Calculated properties

Li1 Mn1 O4 Si1 (space group P212121); PBE+U; lattice parameter a: 4.807 Å; b: 6.018 Å; length of lattice vector c: 10.04 Å
Ga1 O4 Tl1 Zn1 (space group R3m), P = 4.5 GPa; GGA-PBEsol; lattice parameter a: 3.353 Å; length of lattice vector c: 25.77 Å; D_calc: 8.012 g/cm3; average nearest-neighbor distance: 1.982 Å; shortest center-to-vertex distance in the Tl coordination polyhedron: 2.240 Å; longest Tl–neighbour distance in the first coordination sphere: 2.257 Å
S4 Se2 Zr3 (space group P-1), ε_biax = -0.5% in the (001) plane; r2SCAN+D3(BJ); lattice parameter a: 6.387 Å; b: 6.388 Å; length of lattice vector c: 7.012 Å; D_calc: 4.382 g/cm3; average nearest-neighbor distance: 2.584 Å; shortest center-to-vertex distance in the Se coordination polyhedron: 2.683 Å
B2 Co3 Gd1 (space group P6/mmm); GGA-PBEsol; lattice parameter a: 4.973 Å; length of lattice vector c: 2.966 Å; D_calc: 9.298 g/cm3; average nearest-neighbor distance: 2.198 Å [expt.: a = 5.056 Å (298 K)]
Co2 Ni1 Si6 (space group Immm), +1.5% uniaxial strain parallel to [001]; GGA-PBEsol; lattice parameter a: 3.762 Å; b: 5.287 Å; length of lattice vector c: 11.47 Å; D_calc: 5.026 g/cm3; average nearest-neighbor distance: 2.302 Å; shortest center-to-vertex distance in the Ni coordination polyhedron: 2.313 Å
As1 Nb2 O10 Ta1 (space group Pm), P = 4 GPa; r²SCAN; lattice parameter a: 3.863 Å; b: 3.738 Å; length of lattice vector c: 12.60 Å; D_calc: 5.494 g/cm3; average nearest-neighbor distance: 1.827 Å; shortest center-to-vertex distance in the Ta coordination polyhedron: 1.867 Å
Mo3 Re1 S7 Se1 (space group P3m1), ε_biax = -2% in the (0001) plane; PBE+D3(BJ); lattice parameter a: 3.105 Å; length of lattice vector c: 24.34 Å; D_calc: 6.351 g/cm3; average nearest-neighbor distance: 2.401 Å; shortest center-to-vertex distance in the Re coordination polyhedron: 2.398 Å; longest Re–neighbour distance in the first coordination sphere: 2.401 Å
Al1 B2 In1 Sb4 (space group P-4m2); GGA-PBE; lattice parameter a: 4.067 Å; length of lattice vector c: 24.38 Å; D_calc: 5.356 g/cm3; average nearest-neighbor distance: 2.468 Å; shortest center-to-vertex distance in the In coordination polyhedron: 2.788 Å; longest In–neighbour distance in the first coordination sphere: 2.790 Å
Nb1 O4 V1 (space group Cmmm), ε_biax = +1.2% in the (001) plane; GGA-PBEsol; lattice parameter a: 6.647 Å; b: 6.740 Å; length of lattice vector c: 2.923 Å; D_calc: 5.271 g/cm3; average nearest-neighbor distance: 1.980 Å; shortest center-to-vertex distance in the Nb coordination polyhedron: 2.008 Å
ZnPbS2 (space group P4mm); r²SCAN; lattice parameter a: 4.839 Å; length of lattice vector c: 4.001 Å; D_calc: 5.968 g/cm3; average nearest-neighbor distance: 2.537 Å
Hf1 Mn6 Sn6 (space group P6/mmm), antiferromagnetic order between adjacent (0001) planes; GGA-PBE; lattice parameter a: 5.415 Å; length of lattice vector c: 8.951 Å; D_calc: 8.917 g/cm3; average nearest-neighbor distance: 2.746 Å [expt.: Hf1 Mn6 Sn6 (P6/mmm): a = 5.449, c = 8.977 Å (300 K, neutron powder diffraction)]
B2 Fe3 Ni1 (space group Cmcm), ε_biax = -1% in the (001) plane; r²SCAN; lattice parameter a: 7.038 Å; b: 7.193 Å; length of lattice vector c: 4.222 Å; D_calc: 7.703 g/cm3; average nearest-neighbor distance: 2.130 Å; shortest center-to-vertex distance in the Fe coordination polyhedron: 2.155 Å
Ba2 Hf1 O6 Ti1 (space group P4/mmm), P = 8 GPa; GGA-PBE; lattice parameter a: 5.727 Å; length of lattice vector c: 4.083 Å; D_calc: 7.402 g/cm3; average nearest-neighbor distance: 2.169 Å; average nearest-neighbor distance at the 6-coordinate Hf site: 2.069 Å
Hf1 O6 Pb2 Ti1 (space group I4/m), ε_biax = -0.75% in the (001) plane; GGA-PBE; lattice parameter a: 5.671 Å; length of lattice vector c: 8.220 Å; D_calc: 9.257 g/cm3; average nearest-neighbor distance: 2.129 Å; shortest center-to-vertex distance in the Ti coordination polyhedron: 1.972 Å; longest Ti–neighbour distance in the first coordination sphere: 2.006 Å
Hf1 Li8 O6 (space group R-3), ε_biax = +3.6% in the (0001) plane; GGA-PBEsol; lattice parameter a: 5.637 Å; length of lattice vector c: 15.01 Å; D_calc: 3.980 g/cm3; average nearest-neighbor distance: 1.976 Å; shortest center-to-vertex distance in the Li coordination polyhedron: 1.937 Å; longest Li–neighbour distance in the first coordination sphere: 2.645 Å
Cu2 Ga1 In1 Se4 (space group I-4); GGA-PBEsol; lattice parameter a: 5.674 Å; length of lattice vector c: 11.38 Å; D_calc: 5.689 g/cm3; average nearest-neighbor distance: 2.426 Å; shortest center-to-vertex distance in the Se coordination polyhedron: 2.389 Å; longest Se–neighbour distance in the first coordination sphere: 2.604 Å